| Compound | Symmetry | Case | Theory | Remark | Result | lab value |
|---|---|---|---|---|---|---|
| Nb3MoCN2(100) slab | Immm | 10.9 Å thick | HSE | - | work function φ 3.29 eV | - |
| Pb4STe3(100) slab | C2/m | 21.8 Å thick | LDA | - | surface energy γ 0.54 J/m² | - |
| B11 TiAu | P4/nmm | point defect Mo_Au, 1 out of 16 | r²SCAN | - | a-axis lattice constant 3.347 angstrom; lattice parameter c 6.021 angstrom; average distance from the dopant site to its 14 nearest neighbors 3.020 angstrom; volumetric strain based on volume per atom 0.195 % | - |
| RbNa2TaSe4 | I-42m | - | optB86b-vdW | - | theoretical largest spacing between adjacent energy levels near the Fermi level 1.994 eV; theoretical gap between the highest occupied and lowest unoccupied levels 1.994 eV | - |
| SnGeSeTe | Cc | - | MACE-MPA-0 (machine-learned potential) | without LO-TO splitting | highest Γ-point phonon frequency 154 cm⁻¹ | - |
| La2SeSTe4 | Amm2 | sheet, 1 layer | HSE06+D3(BJ) | doubtful: the differences between the cells may be largely numerical noise or rounding | work function φ 5.00 eV | - |
| copper aluminum ditelluride | I-42d | - | BEEF-vdW | - | Voigt–Reuss–Hill shear modulus 23.04 GPa; Young's modulus (Voigt–Reuss–Hill average) 59.39 GPa; elastic tensor component C11 66.66 GPa; elastic tensor component C12 36.12 GPa; elastic tensor component C13 37.38 GPa; elastic tensor component C33 66.57 GPa | - |
| HgSbP(11-20) slab | P3m1 | 3.8 Å thick | r²SCAN | - | CBM depth below vacuum 4.37 eV | - |
| V7Pt(100) slab | I4/mmm | 10.5 Å thick | TASK | - | work function φ 4.42 eV | - |
| Mn3Pt | Pm-3m | (311) surface, 5.4 Å film | r²SCAN | - | theoretical band gap 0.00 eV | bulk Mn3Pt (cubic L1_2, Pm-3m): band gap = 0 eV (metallic, no gap) |
| TiTaMo2(010) slab | Cmcm | 8.9 Å thick | r²SCAN | - | surface energy γ 2.52 J/m² | - |
| Nb3V2Ru3 | Amm2 | - | GGA-PBEsol | - | theoretical band gap 0.00 eV | - |
| Ir2CoZn(110) slab | P4mm | 5.7 Å thick | GGA-PBEsol | - | avg. NN distance r_NN 2.514 angstrom; slab thickness between the outermost nuclei 4.129 angstrom; shortest interatomic distance 2.457 angstrom | - |
| wolframite-type magnesium molybdate | - | point defect Fe_Mo, 1 out of 4 | HSE | doubtful: it includes the strain energy of another functional's geometry | substitutional energy 7.81 eV | - |
| CaP2O4H4 | C2/c | point defect Cl_O (2-fold site), 1 out of 16 | LDA | - | total magnetic moment per cell 1 μ_B; highest spin moment of any atom 0.442 μ_B | - |
| Zr2MoGe6(001) slab | C222 | 13.7 Å thick | r²SCAN | doubtful | mean density of states in a window of roughly ±0.2 eV centred on E_F 0.441 states/eV per atom | - |
| RbCdIrCl6 | P312 | (11-20) surface, 13.0 Å film | GGA-PBEsol | - | CBM depth below vacuum 5.19 eV | - |
| tantalum nitride(110) slab | I41md | 9.2 Å thick | HISS+SOC | - | E_vac − E_VBM 3.17 eV | - |
| K7NbAs4 | Pmn21 | point defect V_K^0 (9-fold site), supercell size: 24 atoms, reference: pure elements | SevenNet-l3i5+D3(BJ) (machine-learned potential) | - | defect formation energy 0.86 eV | - |
| VNiGe | P63mc | - | GGA-PBEsol | - | mean density of states in a window of roughly ±0.4 eV centred on E_F 1.017 states/eV per atom; spin polarization around the Fermi energy 6.98 %; highest spin moment of any atom 0.167 μ_B | - |
| WAl5 | P6322 | point defect Li_W, 1 out of 8 | r²SCAN | doubtful | substitutional energy 1.72 eV | - |
| Cs2AgAuCl6 | I4/mmm | point defect F_Cl (next to 1 Ag), 1 out of 24 | SevenNet-0 (machine-learned potential) | - | substitutional energy -0.94 eV | - |
| MnGaAl2 | I4/mmm | - | r²SCAN | - | a-axis lattice constant 3.791 angstrom; lattice parameter c 7.970 angstrom; ρ_calc 5.178 g/cm3; avg. NN distance r_NN 2.681 angstrom; shortest interatomic distance 2.681 angstrom | - |
| MgPb4Se5 | C2/m | - | DD-RSH-CAM | - | theoretical largest spacing between adjacent energy levels near the Fermi level 0.664 eV; theoretical gap between the highest occupied and lowest unoccupied levels 0.664 eV | - |